First-principles data

formula  symmetry  system  theory  remark  calculated band gap [eV]  expt.
Ba2SrWO6  C2/m  -  GW (G0W0@r²SCAN)  -  4.54  -
Zr2Se5S  Pm, No. 6  -  HSE06+D3(BJ)  -  1.10  -
TaW3SSe7  P3m1  -1% uniaxial strain along [11-20]  r²SCAN+rVV10  -  0.00  -
Y4SeO2  R-3m, No. 166  -  DFT-LDA  -  0.00  -
BaGe3Te4  Pm, No. 6  +1.5% biaxial strain in the (100) plane, other dimensions held  HSE06 hybrid DFT  -  0.89  -
CaCo2Sn2  I4/mmm  -  AM05  -  0.00  -
MgZn2S3  I-4m2  -  HSE06@PBE  -  3.66  -
C18F12  C2/c  -  SOGGA11-X  -  4.81  -
C10H8Cl2CuI2N2  P-1  +1.5% uniaxial strain along [100], other dimensions held  HSE06+D3(BJ)  -  3.00  -
tetragonal strontium titanate  I4/mcm, No. 140  -1% biaxial strain in the (001) plane  PBEsol0  -  4.15  unstrained SrTiO3 (perovskite, I4/mcm): band gap = 3.26 eV (single crystal, 3 K, optical absorption)
AuInGeS4  I-4, No. 82  -  HSE06 hybrid DFT  -  2.13  -
In4Al2P5As  P3m1, No. 156  on the lattice of In4Ga2P5As  evGW@r²SCAN  -  1.67  -
TaRuAgO6  P312  -  GGA-PBEsol  -  0.00  -
RhNi3Cu4  I4/mmm, No. 139  at 20 GPa  DFT-LDA  -  0.00  -
Gd2Pd6In  P-3m1, No. 164  -0.75% uniaxial strain along [0001]  HSE06 hybrid DFT  -  0.00  -
HfAuGeSi  P4/nmm, No. 129  -  WC  -  0.00  -
tetragonal GeS2  I-42d  -  B3PW91  -  4.02  GeS2 (amorphous): optical gap = 3.15 eV
Ba2Mg6SnSi2  Cm, No. 8  -  r2SCAN meta-GGA  -  0.00  -
Ta2Se5  Pmmn, No. 59  -  HSE06+D3  -  1.48  -
TaNbRuCo3  R3m  +1.6% biaxial strain in the (11-20) plane  GGA-PBEsol  -  0.00  -
Pd3TaTeSe7  Pm, No. 6  +1.2% uniaxial strain along [001]  DFT-LDA  -  0.00  -
Ga4B3As7  R3m, No. 160  +1% biaxial strain in the (0001) plane  GGA-PBEsol  doubtful: the gap is so narrow that the bands may be crossed or inverted  0.13  -
Li4BaAs2  R-3m, No. 166  -  GGA-PBEsol  -  0.58  -
Ti5Co4Pt  P4/mmm, No. 123  -  TM  -  0.00  -
BaAl2TiO6  R3, No. 146  R3 order with 67% unlike pairs  HSE06 hybrid DFT  -  5.15  -
C2N2Te3  Pnma, No. 62  -  evGW0@PBEsol  -  2.99  -
C6H4S4  P21/c, No. 14  at 6 GPa  DFT-LDA  -  0.72  -
TaVP2O10  P4mm  at 2 GPa  HSE06 hybrid DFT  -  2.91  -
PtNi6Cu  P4/mmm, No. 123  -  HSE06 hybrid DFT  -  0.00  -
MgIn2SnAs4  Aem2, No. 39  -  r2SCAN meta-GGA  -  0.34  -
La2Ni4Sb2CN  C2/m  -  r²SCAN+SOC  -  0.00  -
ScBi3Ru2O9  C2/m, No. 12  at 20 GPa  HSE06 hybrid DFT  -  0.00  -